According to DFT-r2SCAN, B2S in I41/amd has an atomic volume of 10 Å³ per atom.
According to DFT-r2SCAN, tetragonal Sc4MnRuIn2 in P4/mmm has an atomic volume of 20 Å³ per atom.
According to DFT-r2SCAN, linnaeite (Co3S4) has an atomic volume of 15 Å³ per atom. In experiments on it, the volume is 14.91 Å³/atom (diffraction).
According to DFT-r2SCAN, orthorhombic Li5BO4 in Pbca has an atomic volume of 8 Å³ per atom.
According to DFT-r2SCAN, monoclinic Co3B7O13Br in Cc has an atomic volume of 9 Å³ per atom. Experiment gives Co3B7O13Br (Pca21) a volume of 9.26 Å³/atom (diffraction).
According to r²SCAN+U, rhombohedral HgNiTi2O6 in R-3 has an atomic volume of 11 Å³ per atom.
At the DFT-HSE06 level, monoclinic Fe2TiO4 in C2/m shows an atomic volume of 11 Å³ per atom. When Fe2TiO4 (Fd-3m) is measured, the volume is 11.14 Å³/atom (diffraction).
At the DFT-r2SCAN level, orthorhombic Nb5CuB3 in Cmcm shows an atomic volume of 13 Å³ per atom.
At the DFT-r2SCAN level, trigonal AuAl5Si4 in P3 shows an atomic volume of 19 Å³ per atom.
At the DFT-r2SCAN level, SrSc2O2 in P21 shows an atomic volume of 20 Å³ per atom.
At the DFT-r2SCAN level, tetragonal Zr2TiN4 in I-42d shows an atomic volume of 11 Å³ per atom.
At the DFT-r2SCAN level, monoclinic FeIn2Si in P2_1/m (spin-unpolarized) shows an atomic volume of 18 Å³ per atom.